Computed values

Compound	Space group	System	Functional	Result	expt.
ScGaN2	R-3m	on the lattice of ScInN2	PBEsol	electron band mass 0.53 m0	-
Al1 Ge1 Y1	No. 109	-	PBEsol	G_Hill 50.92 GPa; VRH-averaged elastic modulus E 127.6 GPa; C11 126.5 GPa; C12 59.09 GPa; C13 60.93 GPa; C33 167.5 GPa	-
ordered Ga₀.₅Al₀.₅Sb	No. 115	+1.2% equibiaxial strain in (001)	r2SCAN	cell volume per atom 29.6 A^3/atom	-
Al3 As2 Sb1	No. 119	-	LDA	theoretical bandgap energy 1.09 eV	-
niobium indium carbide MAX phase	-	-	PBEsol	room-temperature resistivity 20.9 μΩ-cm	-
wurtzite boron monophosphide	No. 186	-	PBEsol	cell volume per atom 11.5 A^3/atom	BP (F-43m): volume = 11.77 Å³/atom (diffraction)
C1 N2 Nb2 Ta1	No. 156	-	r2SCAN	room-temperature resistivity 22.7 μΩ-cm	-
fcc copper	-	under 6 GPa	PBEsol	cell volume per atom 11.0 A^3/atom	Cu (Fm-3m) at ambient pressure: volume = 11.81 Å³/atom (diffraction)
C1 Hf1 N1 Ti1	No. 123	-	PBEsol	Debye temperature from elastic constants 676.2 K	-
alpha-quartz silicon(IV) oxide	No. 154	-	rigid-ion Morse (force field)	lowest optical phonon frequency at Γ (imaginary shown as negative) 166.2 1/cm	-
Al1 B1 P2	No. 115	+2% axial strain along [100] at fixed cross-section	PBEsol	strain-induced change in total energy 3.986 meV per atom; uniaxial stress (tension positive) 4.220 GPa	-
N2 Sr2 Zn1	No. 139	-	LDA	cell volume per atom 17.9 A^3/atom	volume = 19.24 Å³/atom (diffraction)